Computed values

## Tl<sub>2</sub>CdCl<sub>4</sub> (space group #139)
PBEsol results
calculated minimum direct band gap: 2.823 eV

## PbFCl-type BaFCl, at p = 1.5 GPa
PBEsol results
a: 4.315 Å
lattice constant c: 7.122 Å
calculated density: 4.802 g/cc
average nearest-neighbor distance: 2.788 Å
distance from chlorine to the closest atom in its first coordination shell: 3.132 Å
longest Cl–X distance (X = first-shell neighbor): 3.310 Å
experiment: BaFCl (P4/nmm) at ambient pressure: a = 4.394, c = 7.225 Å (diffraction); BaFCl (tetragonal, P4/nmm) at ambient pressure: density 4.51 g/cm³ (291 K)

## LuRu (space group #221)
PBEsol results
remark: without LO-TO splitting
highest phonon wavenumber at q = 0 (without LO–TO splitting): 156 1/cm

## YNi<sub>2</sub>Si<sub>2</sub> (space group #139)
PBE results
volume per atom: 15.0 Å³/atom
experiment: volume 14.97 Å³/atom (diffraction)

## ordered GaP<sub>0.5</sub>Sb<sub>0.5</sub> (space group #156), with the lattice vectors of In<sub>2</sub>PSb
revPBE results
calculated band-gap energy: 0.00 eV

## cassiterite (SnO<sub>2</sub>), -1.6% biaxial strain parallel to (001)
PET-MAD-S 1.6 (machine-learned potential) results
volume per atom: 11.8 Å³/atom
experiment: unstrained SnO2 (P42/mnm): volume 11.91 Å³/atom (diffraction)

## LaZn<sub>5</sub> (space group #191)
r2SCAN results
volume per atom: 17.8 Å³/atom
experiment: volume 18.36 Å³/atom (296 K, diffraction)

## zinc-blende CdTe (space group #216), -1% biaxial strain parallel to (110)
HSE06 results
calculated minimum direct band gap: 1.318 eV
experiment: unstrained CdTe (F-43m): band gap 1.56 eV (0 K)